[MACE-MPA-0 (machine-learned potential)] Ag₂CdGeTe₂Se₂ (C2): volume = 30 Å³/atom
[PBEsol] Pd₃PtSi₈ (Pm-3m): volume = 16 Å³/atom
[LDA] Cs₂Na₂Mg₄As₃P (I4mm): volume = 27 Å³/atom
[MS2] vanadium phosphide (VP) (P6₃/mmc), B4-type starting model: volume = 17 Å³/atom [experimental value: volume 13.62 Å³/atom (diffraction)]
[r2SCAN] SnHfSi₂O₈ (P2/m): volume = 10 Å³/atom
[PBEsol] Cs₂RbAlCl₆ (Fm-3m): volume = 31 Å³/atom
[r2SCAN] GaAl2N3 (Immm), +0.75% biaxial strain in the (010) plane: volume = 9 Å³/atom
[r2SCAN] NaRhTe₂ (P-3m1): volume = 25 Å³/atom
[PET-OMAD-S (machine-learned potential)] CaZnGa2 (R-3m): volume = 20 Å³/atom
[r2SCAN+SOC] Ba2SrAu (Amm2): volume = 48 Å³/atom
[PET-OMat-S (machine-learned potential)] Zr₄InSiN₂ (P-6m2): volume = 17 Å³/atom
[MACE-MPA-0+D3(BJ) (machine-learned potential)] cubic calcium metasilicate perovskite (Pm-3m), -1% [001] uniaxial strain: volume = 9 Å³/atom [experimental value: unstrained CaSiO3 (P-1): volume 12.56 Å³/atom (diffraction)]
[r2SCAN] PbSe₂O₆ (P2₁/c): volume = 16 Å³/atom
[HSE06] Ba₂MgCd₃Ge₄ (C222): volume = 25 Å³/atom
[PBEsol] SnCd2Te3 (Pmn21): volume = 37 Å³/atom
[rVV10] Zr₂SnS₂Se₄ (P3m1), +1.2% [11-20] uniaxial strain: volume = 25 Å³/atom
[PBEsol] Mn2PtGe (P4/mmm), -1.2% uniaxial strain along [100]: volume = 13 Å³/atom
[PET-MAD-S 1.6 (machine-learned potential)] LiCdIrH₆ (F-43m): volume = 9 Å³/atom
[PET-OMat-S (machine-learned potential)] CuHg₂BS₄ (I-4), -0.75% [100] uniaxial strain: volume = 20 Å³/atom
[SOGGA] Ba₂SbBr (P4/mmm): volume = 39 Å³/atom
[r2SCAN] Ba₂MgAu (P4/mmm): volume = 37 Å³/atom
[WC] Pb₂SnS₂Te (P-3m1), +2.4% [0001] uniaxial strain: volume = 27 Å³/atom
[SevenNet-0 (machine-learned potential)] InSnF5 (Immm): volume = 21 Å³/atom
[optB88-vdW] Sn₅C (I-4m2): volume = 29 Å³/atom
[r2SCAN] InGaN₂ (P-4m2), under biaxial strain of -2% in the (100) plane: volume = 13 Å³/atom
[PBEsol] RhNiAl₂ (Cm): volume = 13 Å³/atom
[PBEsol] Hf₂TaVC₄ (I4/mmm): volume = 11 Å³/atom
[vdW-DF3-opt2] AgInC4N4 (P-43m): volume = 26 Å³/atom
[PBEsol] Mg₃NiSc₄ (Im-3m): volume = 20 Å³/atom
[GFN1-xTB (tight binding)] hexagonal close-packed iridium, under biaxial strain of +2.4% in the (11-20) plane (remark: doubtful): volume = 16 Å³/atom [experimental value: unstrained Ir (Fm-3m): volume 14.15 Å³/atom (diffraction)]
[AM05+SOC] CaPdTe (P-6m2): volume = 24 Å³/atom
[MACE-MPA-0 (machine-learned potential)] MnP-type nickel monosilicide: volume = 12 Å³/atom [experimental value: volume 12.10 Å³/atom (diffraction)]